Simulation summary

[rev-vdW-DF2] SnPt2S6 (space group #162), -1% biaxial strain in the (0001) plane (remark: doubtful): electron band mass = 0.85 m_e
[EAM (force field)] WCo3 (space group Pm-3m): second-order elastic constant C11 = 162.7 GPa, second-order elastic constant C12 = 211.5 GPa, second-order elastic constant C44 = 123.1 GPa
[GFN1-xTB (tight binding)] NbMoS4, 2D form: near-Fermi-level density of states (DOS, window half-width ≈ 0.2 eV) = 0.723 states/eV per atom
[DFT-r2SCAN] L12 HfRh3, -2.4% biaxial strain in the (001) plane: lowest optical-branch frequency at the BZ center (negative for an imaginary mode) = 129.9 1/cm
[DFT-r2SCAN] HfNbN2 (space group C2/m): cell volume per atom = 11.2 Å³/atom
[PET-OMAD-S (machine-learned potential)] LiVO2 (space group R-3m), -3% uniaxial strain along [0001]: lowest optical-branch frequency at the BZ center (negative for an imaginary mode) = 313.7 1/cm
[DFT-PBEsol] marcasite-type OsP2: cell volume per atom = 14.6 Å³/atom; vs experiment: volume = 14.64 Å³/atom (diffraction)
[GFN1-xTB (tight binding)] Co3PtSi4 (space group R3) (remark: without LO-TO splitting): top zone-centre optical mode = 391 1/cm
[WC] TiNbO4 (space group #119), +1.6% uniaxial strain along [110]: total magnetic moment per atom = 0.07 μB/atom
[DFT (LDA)] Li6MgCl8 (space group Fm-3m), -1.5% biaxial strain in the (110) plane: D_calc = 2.378 g/cm^3, average nearest-neighbor distance = 2.451 Å, minimum distance from Mg to its nearest neighbors = 2.439 Å, largest Mg–ligand distance in the first coordination shell = 2.447 Å, strain along the (110) plane normal = 0.963 %
[DFT-PBE] anatase TiO2 (space group #141): cell volume per atom = 11.7 Å³/atom; vs experiment: volume = 11.36 Å³/atom (diffraction)
[SevenNet-0 (machine-learned potential)] AgCuPdSn (space group #6), -1.2% biaxial strain in the (100) plane: energy relative to the unstrained structure = 1.455 meV/atom, mean in-plane stress (negative in compression) = -1.164 GPa
[SevenNet-0+D3(BJ) (machine-learned potential)] NaYOS (space group Pmm2): G_VRH = 9.46 GPa, Hill-averaged Young's modulus = 26.47 GPa, Voigt-Reuss-Hill Poisson ratio ν_VRH = 0.400, polycrystalline longitudinal elastic wave velocity vl = 4.380 km/s, S-wave velocity of the polycrystalline material = 1.790 km/s, Debye temperature ΘD from the average sound velocity = 213.7 K
[DFT-PBEsol] Al4Te2SeS, 2D form (remark: doubtful): ionisation energy = 5.03 eV
[SCAN] ordered V5Sn1.5Si1.5 (space group #189), -3.6% biaxial strain in the (10-10) plane: near-Fermi-level density of states (DOS, window half-width ≈ 0.4 eV) = 0.686 states/eV per atom
[PBE+D3(BJ)] TiSSe (space group #156): D_calc = 4.542 g/cm^3, average nearest-neighbor distance = 2.449 Å, a = 3.417 Å, c-axis lattice parameter = 5.744 Å, mean distance between the titanium site and the 6 closest atoms = 2.476 Å